## tantalum molybdenum nitride Ta5MoN6 [P-62m, #189]
r2SCAN meta-GGA results
density: 14.09 g/cm³
mean distance to the nearest neighbour: 2.211 Å
lattice constant a: 5.074 Å
lattice constant c: 5.734 Å
mean distance from the Ta site to its 6 nearest neighbours: 2.216 Å

## ZrInSe [P4/nmm]
r²SCAN+rVV10 results
volume: 22 Å³/atom

## InZn [Fd-3m]
HISS+SOC results
density of states within about 0.2 eV of the Fermi level: 0.299 states/eV per atom

## wurtzite BP [P63mc], +0.75% biaxial strain in the (11-20) plane
GFN1-xTB (tight binding) results
lowest optical phonon at the zone centre (negative if imaginary): 193.1 cm⁻¹

## FrGe2F5 [I4/mmm, #139]
PET-MAD-S 1.6 (machine-learned potential) results
formation energy: -2.3 eV/atom

## strontium titanium fluoride SrTiF6 [R-3m, #166]
r²SCAN+rVV10 results
hole mass (harmonic mean over directions): 2.757 m_e

## HgMg4SSe4 [R3m, #160]
PET-OMAD-S (machine-learned potential) results
shear modulus (Hill average): 12.45 GPa
Young's modulus (Hill average): 34.39 GPa
elastic constant C11: 69.82 GPa
elastic constant C12: 40.27 GPa
elastic constant C13: 34.40 GPa
elastic constant C33: 75.05 GPa

## scandium nitride Sc2N [P6_3mc, #186]
BEEF-vdW results
volume: 16 Å³/atom

## magnesium titanium zirconium carbide MgTiZr2C [P4/mmm, #123]
PET-OMAD-S (machine-learned potential) results
volume: 18 Å³/atom

## barium tin titanium oxide Ba3SnTi2O9 [P-3m1, #164]
SevenNet-0 (machine-learned potential) results
elastic constant C44: 90.06 GPa
Poisson's ratio (Hill average): 0.248
longitudinal speed of sound in a polycrystal: 6.688 km/s
transverse speed of sound in a polycrystal: 3.873 km/s
elastic Debye temperature: 535.8 K

## Cs2SrSn2Se2S2 [C2/m, #12]
HSE06 hybrid DFT results
calculated smallest direct gap: 1.702 eV

## silver niobium sulfide Ag3NbS4 [I-43m, #217]
r²SCAN+rVV10 results
volume: 19 Å³/atom

## Ta-Ag-In compound TaAg2In [P2/m, #10]
HSE06 hybrid DFT results
calculated band gap: 0.0 eV

## LaOBr [P4/nmm], at 1.5 GPa
LDA+SOC results
volume: 20 Å³/atom
experiment: LaOBr (P4/nmm) at ambient pressure: volume = 21.31 Å³/atom (diffraction)

## Ta-Ti-Ru-Co compound TaTiRu3Co3 [P4mm, #99]
SevenNet-0 (machine-learned potential) results
lowest optical phonon at the zone centre (negative if imaginary): 90.65 cm⁻¹

## Ta3ZrW2 [P4/mmm], +1% uniaxial strain along [001]
PET-OMAD-S (machine-learned potential) results
remark: without LO-TO splitting
highest zone-center phonon: 180 cm-1